Compound; Space group; Case; experiment; Functional; Remark; Result
Sn4C3Ge; P3m1; -; -; rev-vdW-DF2; -; "density 6.378 g/cm³; mean distance to the nearest neighbour 2.261 Å; lattice constant a 3.709 Å; lattice constant c 12.75 Å; mean distance from the Sn site to its first shell of neighbours 2.240 Å"
ZrTiSr2O6; P4/mcc; -; -; GGA-PBEsol; -; calculated smallest direct gap 2.679 eV
Sc2GaAlO6; R3; -; -; SevenNet-l3i5 (machine-learned potential); -; energy of formation -2.9 eV per atom
In5P3As2; I-4m2; -; -; MACE-MPA-0 (machine-learned potential); without LO-TO splitting; top optical phonon 313 cm⁻¹
WSeTe; -; two-dimensional crystal, +6% uniaxial strain along a shortest lattice vector; -; vdW-DF2; -; "energy relative to the unstrained cell 23.54 meV/atom; uniaxial stress, positive in tension 3.310 N/m"
Co3Pt2Fe3; P-4m2; -1% biaxial strain in the (001) plane; -; EAM (force field); -; volume 12 Å³ per atom
Nb2TaVN4; R-3m; -; -; MACE-MPA-0 (machine-learned potential); -; "shear modulus (Hill average) 66.88 GPa; Young's modulus (Hill average) 185.8 GPa; elastic constant C11 378.1 GPa; elastic constant C12 197.1 GPa; elastic constant C13 251.5 GPa; elastic constant C33 361.1 GPa"
gallium phosphate; I-4; -; -; GGA-PBE; without LO-TO splitting; top optical phonon 1007 cm⁻¹
ZrHfC2; P4/mmm; -; -; GGA-PBEsol; -; "density of states at the Fermi level 0.141 states/eV per atom; shear modulus (Hill average) 178.9 GPa; Young's modulus (Hill average) 430.9 GPa; elastic constant C11 474.3 GPa; elastic constant C12 148.4 GPa; elastic constant C13 105.1 GPa"
LiSbCl2I2; P3m1; at 3 GPa; -; PBE+D3(BJ); -; density of states within about 0.2 eV of the Fermi level 0.583 states/eV per atom
NbTaLa2O8; C2; -2.25% biaxial strain in the (100) plane; -; r²SCAN; -; "lattice constant a 7.235 Å; lattice constant b 11.23 Å; lattice constant c 5.063 Å; density 6.974 g/cm³; mean distance to the nearest neighbour 1.983 Å; shortest distance from Ta to its first shell of neighbours 1.871 Å"
Mo2P3F3; Cmmm; at 3 GPa; -; PET-MAD-S 1.6 (machine-learned potential); -; volume 20 Å³ per atom
TiPdTe4; P2/m; on the lattice of TiFeTe4; -; rVV10; -; "mean distance to the nearest neighbour 2.754 Å; mean distance from the Pd site to its 6 nearest neighbours 2.758 Å"
AlSc4N5; I4/mmm; -; -; GGA-PBEsol; without LO-TO splitting; top optical phonon 752 cm⁻¹
hexagonal-diamond Ge; P63/mmc; -1.5% uniaxial strain along [11-20]; "Ge (P63/mmc): a = 3.986, c = 6.577 Å (nanostructure, synchrotron X-ray diffraction); unstrained Ge (Fd-3m): density = 5.3 g/cm³"; GGA-PBEsol; -; "lattice constant a 3.993 Å; lattice constant c 6.596 Å; density 5.347 g/cm³; mean distance to the nearest neighbour 2.438 Å; shortest distance from Ge to its first shell of neighbours 2.438 Å; longest distance from Ge to its first shell of neighbours 2.463 Å"
zinc-blende lithium bromide; -; -; "LiBr (Fm-3m): Debye temperature = 245 K; LiBr (NaCl structure, Fm-3m): transverse speed of sound = 2.072 km/s (polycrystal, derived from elastic constants and density, VRH average); LiBr (rock salt, Fm-3m): Poisson's ratio = 0.253 (295 K, Hill average of single-crystal elastic constants, ultrasonic pulse)"; GGA-PBEsol; -; "Poisson's ratio (Hill average) 0.366; transverse speed of sound in a polycrystal 1.445 km/s; elastic Debye temperature 167.0 K"
InLiCl4; R-3m; at 4 GPa; -; GGA-PBE; -; volume 21 Å³ per atom
Mn3CdSe4; P3m1; +1.6% biaxial strain in the (0001) plane; -; GGA-PBE; -; volume 27 Å³ per atom
HgKSb; P63/mmc; -; -; PBE+D3(BJ); doubtful: it relaxed to a cell whose proportions differ from the given one's by over 8%; "elastic constant C44 18.00 GPa; Poisson's ratio (Hill average) 0.226; longitudinal speed of sound in a polycrystal 2.977 km/s; transverse speed of sound in a polycrystal 1.772 km/s; elastic Debye temperature 185.1 K"
TiNbSi2; Cmmm; -; -; GGA-PBE; -; volume 15 Å³ per atom
AlB2-type tungsten diboride; -; -; volume = 8.03 Å³/atom (diffraction); PET-OMat-S (machine-learned potential); -; volume 9 Å³ per atom
Zr3SiO8; P2/m; at 10 GPa; -; GGA-PBEsol; -; mean electron mass 0.69 electron masses
CuCoMn2Sb2; P-4m2; +3% biaxial strain in the (100) plane; -; MACE-MPA-0 (machine-learned potential); -; "energy relative to the unstrained cell 14.17 meV/atom; mean in-plane stress, positive in tension 4.035 GPa"
rock-salt PbTe; Fm-3m; -; volume = 33.73 Å³/atom (diffraction); MACE-MPA-0 (machine-learned potential); -; volume 35 Å³ per atom